Simulation summary

At the HSE06 level, delafossite AgGaO2 (space group R-3m, no. 166) (ε = -3% along [0001], all other strain components zero) shows a computed minimum vertical band gap of 3.890 eV. In experiments on unstrained AgGaO2 (Pna21), the band gap is 2.19 eV (powder).
According to r2SCAN, HfZrO4 (space group I-4m2, no. 119) (-0.75% (001) biaxial strain) has a computed minimum vertical band gap of 4.922 eV.
According to LC-ωPBE, Ba2InO3Cl (space group P4/nmm, no. 129) has a computed minimum vertical band gap of 9.501 eV.
According to HSE06, Ba2BiNbO6 (space group R-3, no. 148) (-1% (0001) biaxial strain) has a computed minimum vertical band gap of 3.191 eV. When Ba2BiNbO6 (double perovskite, R-3) is measured, the smallest direct gap is 3.24 eV (film, UV-vis transmission and reflection).
According to r2SCAN+D3(BJ)-ATM, AgCuMgSnTe4 (space group I-4, no. 82) (uniaxial strain ε = -2% along [001]) has a computed minimum vertical band gap of 0.395 eV.
According to DD-RSH-CAM, Ga4Se3S5 (space group P1, no. 1) (+2.4% (001) biaxial strain) has a computed minimum vertical band gap of 2.208 eV.
At the revPBE0 level, Al4N3P (space group P-43m, no. 215) (at 8 gigapascals) (remark: doubtful) shows a computed minimum vertical band gap of 1.364 eV.
According to rev-vdW-DF2, MgZn4S3Te2 (space group Imm2) (+1% uniaxial strain along [100]) has a computed minimum vertical band gap of 1.039 eV.
According to PBEsol0, Ag2AlBS4 (space group I-4, no. 82) (-0.75% (001) biaxial strain) has a computed minimum vertical band gap of 4.013 eV.
According to r2SCAN+D3(BJ), t-Se (-3% (0001) biaxial strain) (remark: doubtful: two programs disagree under rev-vdW-DF2) has a computed minimum vertical band gap of 0.971 eV. In experiments on unstrained Se (P3221), the smallest direct gap is 1.95 eV (at an unstated temperature).
At the vdW-DF2 level, B3 ZnO shows a computed minimum vertical band gap of 0.616 eV. In experiments on ZnO (F-43m), the band gap is 3.27 eV (zinc blende).
At the PBEsol level, Sr2K2AsPO8 (space group Amm2, no. 38) shows a computed minimum vertical band gap of 4.031 eV.
According to optB88-vdW, M'-LuTaO4 (+2.4% (100) biaxial strain) has a computed minimum vertical band gap of 4.405 eV.
According to rVV10, CuAu-ordered CuAlSe2 (space group P-4m2) (+1.6% uniaxial strain along [110], other dimensions held) has a computed minimum vertical band gap of 0.689 eV. Experimentally, unstrained CuAlSe2 (chalcopyrite, I-42d) has a band gap of 2.7 eV (298 K).
According to MN12-SX, CuSiAsS (space group R3m, no. 160) has a computed minimum vertical band gap of 1.364 eV.
According to HSE06, CdAl2Se4 (space group I-42m) has a computed minimum vertical band gap of 2.750 eV. Experimentally, CdAl2Se4 (I-4) has a band gap of 3.08 eV (13 K, optical energy gap).